DFT results

Within PBEsol, CoAg2 (space group I4/mmm, No. 139) is found to have a calculated band gap of 0.00 eV. Within HSE06+D3(BJ), tungsten sulfide tetrachloride (space group P-1, No. 2) is found to have a calculated band gap of 2.78 eV. K4Au2PBi (space group Amm2) was studied in r2SCAN, where its calculated band gap equals 1.24 eV. Within evGW0@r²SCAN, CH4N2Se (space group Pmc21, No. 26) is found to have a calculated band gap of 5.65 eV. Au3NO3Se (space group R3c, No. 161) was studied in HSE06, where its calculated band gap equals 1.28 eV. Within r2SCAN, Pb4Nb2O9 (space group P63/m) is found to have a calculated band gap of 2.97 eV. YNi4B (space group P6/mmm, No. 191) (+1% biaxial strain in the (0001) plane, other dimensions held) was studied in LDA, where its calculated band gap equals 0.00 eV. Experimentally, unstrained YNi4B (P6/mmm) has a band gap of 0 eV (a metal, no gap). Within r2SCAN, Ta2Nb2TiN5 (space group P-6m2) is found to have a calculated band gap of 0.00 eV. Within rev-vdW-DF2, 4Hb-tantalum disulphide (-3% uniaxial strain along [1-100]) is found to have a calculated band gap of 0.00 eV. Ti6CoPt (space group I4/mmm) (+2% biaxial strain in the (001) plane) was studied in PBEsol, where its calculated band gap equals 0.00 eV. ordered Mg0.25Cd0.75O (space group Pmmm, No. 47) (+1.5% biaxial strain in the (001) plane) was studied in MN15-L, where its calculated band gap equals 0.43 eV. Ti5Ta (space group P-62m, No. 189) (+2.4% uniaxial strain along [0001], other dimensions held) was studied in HSE12s, where its calculated band gap equals 0.00 eV. Within B3LYP, elemental sulfur (space group P3221, No. 154) (+3% biaxial strain in the (11-20) plane) is found to have a calculated band gap of 3.35 eV. Measurements on unstrained S (Fddd) find a band gap of 2.5 eV. C28H14O6 (space group P21/c, No. 14) (at 2 GPa) was studied in r²SCANh, where its calculated band gap equals 1.04 eV. Within HSE06, Cs2MoOCl5 (space group I4mm, No. 107) is found to have a calculated band gap of 2.72 eV. La2Sc3GaN6 (space group Pm) was studied in evGW@r²SCAN, where its calculated band gap equals 0.82 eV.